fluorite-type CoSi2 in Fm-3m
functional: GGA-PBEsol
volume per atom: 12.5 Å³ per atom
observed: volume 12.87 Å³/atom (diffraction)

palladium(II) oxychloride in I41/amd
functional: r²SCAN
magnetization M: 0.00 μB/atom

Sr3PbSe3S in Pm-3m
functional: r²SCAN
electron band mass: 0.20 m_0

Li11Cd7Sn2As8 in P-4m2
functional: r²SCAN+rVV10, for the best-conducting or the mean polarisation
remark: above a zero of ε1 at 1.29 eV that is too damped to count
lowest plasmon resonance energy (max-conductivity or avg. polarization): 12.39 eV

NbPdZn2 in Fm-3m, wavelength: 633, thickness: 10
functional: r²SCAN
smallest principal plasma frequency ħω_p: 3.53 eV
spectral reflectance at 633 nm: 53 %
LSPR quality factor −ε′/ε″ (λ = 633 nm): 0.00
CIELAB lightness: 78
CIELAB a*: -3
CIE 1976 colour parameter b*: 10

ilmenite-type MnSnO3 in R-3
functional: r²SCAN+U
electron band mass: 0.30 m_0

LiGaSiTe4 in I-4
functional: r²SCAN
volume per atom: 32.1 Å³ per atom

silicon disulfide in P42/nmc
functional: r²SCAN+rVV10
formation enthalpy: -0.70 eV per atom
observed: SiS2 (Ibam): formation enthalpy -250.6 kJ/mol (298 K)